Calculated properties

According to HSEsol, BiO6Pb2Sc in Amm2, No. 38 (cell parameters taken from ScPb2TaO6) has a calculated minimum direct band gap of 0.721 eV. According to r2SCAN meta-GGA, cubic perovskite potassium lead tribromide in Pm-3m, No. 221 has a calculated minimum direct band gap of 2.038 eV. According to DFT (PBE), GeO6Si2 in C2, No. 5 has a calculated minimum direct band gap of 4.767 eV. According to DFT (PBEsol), Al2GaSb3 in P3m1, No. 156 has a calculated minimum direct band gap of 0.510 eV. At the PBEsol+D3(BJ) level, GeN4Si2 in P21/m, No. 11 (-1.6% biaxial strain parallel to (001)) shows a calculated minimum direct band gap of 3.672 eV. At the GFN1-xTB (tight binding) level, a nanosheet of platinum(IV) selenide (uniaxially strained in-plane by -2.4%, normal to a shortest lattice vector) shows a calculated minimum direct band gap of 1.138 eV. At the DFT-LDA level, zinc-blende BP in F-43m shows a calculated minimum direct band gap of 3.397 eV. Measurements on BP (F-43m) find a smallest direct gap of 4.25 eV (film, photo- and electroreflectance). At the PBE+U level, HfO6SiZn2 in R3, No. 146 shows a calculated minimum direct band gap of 3.875 eV. According to DFT (PBE), SnF2 in P41212 (-0.8% uniaxial strain along [100]) has a calculated minimum direct band gap of 3.884 eV. At the B3LYP level, CaMg2Bi2 in P-3m1 (-1.5% uniaxial strain along [11-20]) shows a calculated minimum direct band gap of 1.790 eV. At the DFT (PBE) level, AgCuI3K in Pmm2, No. 25 shows a calculated minimum direct band gap of 1.458 eV. According to DFT (PBEsol), vacancy-ordered double perovskite cesium hexachlorostannate(IV) has a calculated minimum direct band gap of 2.597 eV. As measured, it has an optical gap of 3.97 eV (cubic vacancy-ordered double perovskite, powder, UV-visible reflectance/absorption). According to PBE+D3(BJ), WMoS3Te in P3m1 (+3% biaxial strain in the (0001) plane, other dimensions held) (remark: doubtful: the gap is so narrow that the bands may be crossed or inverted) has a calculated minimum direct band gap of 0.853 eV. At the DFT (PBE) level, AlN4Sc2Y in P4/mmm, No. 123 shows a calculated minimum direct band gap of 0.233 eV. At the HSE06 hybrid DFT level, ordered Sc0.5Al0.5N in P3m1, No. 156 shows a calculated minimum direct band gap of 4.611 eV. At the PBEsol0 level, In4SSeTe2 in P3m1, No. 156 shows a calculated minimum direct band gap of 1.313 eV.